Simulation summary

formula	space group	system	experimental value	method	remark	result
LaCu₂Ga₂	P4/nmm, tetragonal	-	-	r2SCAN+rVV10	-	energy of formation -0.48 eV per atom
ZnSe	R3m, rhombohedral	-	ZnSe (F-43m): volume 22.55 Å³/atom (diffraction)	N12	-	volume 22.5 Å³ per atom
PH₄Br	P4/nmm, tetragonal	-	-	EV93	-	theoretical smallest direct gap 4.525 eV
Ca2Ga6SiGe	Amm2	-	-	LDA	-	volume 19.3 Å³ per atom
C₁₀H₂F₄O₂S	P-1, triclinic	at 4 GPa	-	HSE06+D3(BJ)	-	theoretical band gap 4.19 eV
PbGe₃	R3m, rhombohedral	on the lattice of SnGe3	-	r2SCAN	-	mean distance to the nearest neighbour 2.510 Å; mean distance from the Pb site to its 4 nearest neighbours 2.633 Å
SrFeSn₂Ge	I4mm, tetragonal	-	-	r2SCAN	-	elastic constant C13 37.15 GPa; elastic constant C33 89.96 GPa; elastic constant C44 19.64 GPa; largest spin moment on one atom 2.274 μB; Poisson's ratio (Hill average) 0.311; longitudinal speed of sound in a polycrystal 3.684 km/s
cubic perovskite KNbO₃	-	+1% uniaxial strain along [001]	-	r2SCAN+D3(BJ)-ATM	-	energy relative to the unstrained cell 1.555 meV/atom; uniaxial stress, positive in tension 3.871 GPa
La₄NbAs₂Te	P2/m, monoclinic	-	-	r2SCAN+SOC	-	density of states within about 0.2 eV of the Fermi level 0.939 states/eV per atom
Nb₃SnO₈	P2, monoclinic	-	-	PET-OMat-S (machine-learned potential)	-	bulk modulus 86 GPa
Ag₅PdAl	P1, triclinic	at 4 GPa	-	EAM (force field)	-	volume 16.0 Å³ per atom
Hf₃CrN₄	R-3m, rhombohedral	-	-	PBEsol	-	energy of formation -1.62 eV per atom
Sr₂LaInTe₄	P2/m, monoclinic	-	-	r2SCAN	doubtful: the gap is so narrow that the bands may be inverted	mean electron mass 0.46 electron masses
PuTl₃	Pm-3m, cubic	-	-	CHGNet 0.3.0 (machine-learned potential)	-	volume 29.2 Å³ per atom
Pb3O4	Pbam	at 9 GPa	Pb3O4 (P42/mbc) at ambient pressure: volume 18.20 Å³/atom (293 K, diffraction)	SevenNet-l3i5 (machine-learned potential)	-	volume 15.3 Å³ per atom
BaLaFeTaO₆	Cm, monoclinic	-	-	r2SCAN	doubtful	mean distance to the nearest neighbour 2.110 Å; lattice constant a 9.872 Å; lattice constant b 5.730 Å; lattice constant c 5.765 Å